{"compound": "tetragonal VLi₃O₄", "space_group": "I4̄2m", "method": "HSE06 hybrid DFT", "cell volume per atom [Å3/atom]": 10.5, "measured": "VLi3O4 (Pmn21): volume = 10.65 Å³/atom (diffraction)"}
{"compound": "rhombohedral GaMo₂C", "space_group": "R3m", "method": "PET-OMAD-S (machine-learned potential)", "cell volume per atom [Å3/atom]": 12.9}
{"compound": "CaPtMnSi2", "space_group": "I-4m2", "method": "PET-OMat-S (machine-learned potential)", "cell volume per atom [Å3/atom]": 16.5}
{"compound": "trigonal ScRbGeCl₆", "space_group": "P312", "method": "mBEEF", "cell volume per atom [Å3/atom]": 31.7}